Simulation summary

Q: What does PET-OMAD-S (machine-learned potential) give for Al₄CdP₄Se (space group R3m)?
A: The bulk modulus B_0 is 76 GPa.

Q: What does r2SCAN meta-GGA give for Ba2SrPbTe2S2 (space group P2/m) (remark: doubtful)?
A: The electron band mass is 0.48 m₀.

Q: What does DFT (PBEsol) give for CrAlH6 (space group R-3)?
A: The C44 is 42.11 GPa, the highest spin magnetic moment among all atomic sites is 2.267 μ_B, the isotropic Poisson ratio (VRH) is 0.151, the longitudinal sound velocity v_l (polycrystalline) is 5.930 km s⁻¹, the polycrystalline shear wave velocity is 3.802 km s⁻¹ and the θ_D from elastic constants is 629.1 K.

Task: estimate the PET-OMat-S (machine-learned potential) result for zirconium disilicide (space group Cmcm) (-3% (001) biaxial strain) (remark: without LO-TO splitting).
Answer: top zone-centre optical mode 425 cm^-1

Task: estimate the MACE-MPA-0 (machine-learned potential) result for SrLaZnIn (space group F-43m) (remark: without LO-TO splitting).
Answer: top zone-centre optical mode 120 cm^-1

Task: estimate the DFT (PBEsol) result for RbCsTe (space group P4/nmm) (+1.5% (001) biaxial strain).
Answer: average volume per atom 54.2 A^3/atom

Task: estimate the DFT (PBEsol) result for Rb₂CsAt₃ (space group P-3m1).
Answer: m_h* (harmonic average over directions) 0.889 m₀, Hill shear modulus 4.36 GPa, Young's modulus (Voigt–Reuss–Hill average) 11.38 GPa, C11 15.40 GPa and C12 5.37 GPa

Task: estimate the DFT-LDA result for InLuP₂O₈ (space group I-4m2).
Answer: m_h* (harmonic average over directions) 2.783 m₀, Hill shear modulus 71.89 GPa, Young's modulus (Voigt–Reuss–Hill average) 189.2 GPa, highest Gamma-point phonon wavenumber of the calculated cell 1081 cm^-1, isotropic Poisson ratio (VRH) 0.316 and longitudinal sound velocity v_l (polycrystalline) 6.645 km s⁻¹

Q: What does GAM give for HgZn2Te3 (space group Imm2) (remark: without LO-TO splitting)?
A: The top zone-centre optical mode is 144 cm^-1.

Task: estimate the SevenNet-l3i5 (machine-learned potential) result for IrNiCu4 (space group P4/mmm) (remark: without LO-TO splitting).
Answer: top zone-centre optical mode 268 cm^-1

In the lab, BaSO4 (Pnma) shows a highest zone-centre phonon of 1166 cm⁻¹ (295 K, Raman spectroscopy).
Task: estimate the PET-OMAD-S (machine-learned potential) result for barium sulphate (space group I4₁/amd) (remark: without LO-TO splitting).
Answer: top zone-centre optical mode 1082 cm^-1

Task: estimate the r2SCAN+D3(BJ) result for MnBaAs (space group P4/nmm) (remark: doubtful: it relaxed to a cell whose proportions differ from the given one's by over 8%).
Answer: frequency of the lowest Γ-point optical mode (negative values denote imaginary frequencies) 58.27 cm^-1

Task: estimate the HLE17 result for Mo₄W₃Nb₂ (space group P-3m1) (under biaxial strain of +1% in the (0001) plane, other dimensions fixed).
Answer: average DOS within approximately ±0.2 eV of the Fermi level 0.584 states/eV per atom

Q: What does DFT (PBEsol) give for B₃As₂Sb (space group Imm2) (-1.2% (010) biaxial strain) (remark: without LO-TO splitting)?
A: The top zone-centre optical mode is 701 cm^-1.

Q: What does DFT (PBEsol) give for Zn₂CuMo (space group P4/mmm) (remark: doubtful: the k-mesh, or the interpolation on it, may be too coarse)?
A: The bulk resistivity at room temperature is 8.1 μΩ cm.

Q: What does DD-r2SCANH give for defect chalcopyrite manganese gallium sulfide (+3% (001) biaxial strain)?
A: The highest spin magnetic moment among all atomic sites is 4.531 μ_B.

Task: estimate the DFT (PBEsol) result for InBSb₂ (space group P-4m2) (under uniaxial strain of +1.6% in the [001] direction, other dimensions fixed) (remark: doubtful).
Answer: bulk resistivity at room temperature 73.7 μΩ cm

Task: estimate the LDA (VWN) result for rhombohedral Sb (space group R-3m).
Answer: average DOS within approximately ±0.2 eV of the Fermi level 0.071 states/eV per atom

Q: What does HSE06 hybrid DFT give for Ga₃BN₄ (space group P-43m)?
A: The ρ_calc is 5.875 g/cc, the average nearest-neighbour interatomic distance is 1.747 Å, the a-axis length is 4.273 Å, the average distance between Ga and its 4 nearest neighbours is 1.932 Å and the average distance between B and its 4 nearest neighbours is 1.637 Å.

In experiments on NbOI2 (C2), the optical gap is 1.74 eV (nanostructure, 100 nm, optical absorption).
Q: What does HSE06+D3 give for NbOI2 (space group C2/m)?
A: The calculated band gap is 1.59 eV.

Q: What does SCAN+rVV10 give for Si₅C (space group P3m1) (at 2 gigapascals)?
A: The average DOS within approximately ±0.2 eV of the Fermi level is 0.074 states/eV per atom.

Task: estimate the PET-MAD-S 1.6 (machine-learned potential) result for Hg₂CdMg₂Te₅ (space group R3m).
Answer: Hill shear modulus 11.79 GPa, Young's modulus (Voigt–Reuss–Hill average) 32.02 GPa, C11 54.50 GPa, C12 32.00 GPa, C13 25.24 GPa and C33 62.62 GPa

Q: What does r2SCAN meta-GGA give for GaAlBaSe₄ (space group Ama2)?
A: The largest Ga–ligand distance in the first coordination shell is 2.446 Å.

Task: estimate the HSE06 hybrid DFT result for Ni₃W (space group P6₃/mmc).
Answer: bulk modulus B_0 262 GPa